DFT results

PBE+D3(BJ) predicts that monoclinic ZrCl4 in P2/c, #13 (remark: doubtful) has a volume of 27.2 Å³ per atom. In experiments on it, the volume is 27.82 Å³/atom (diffraction).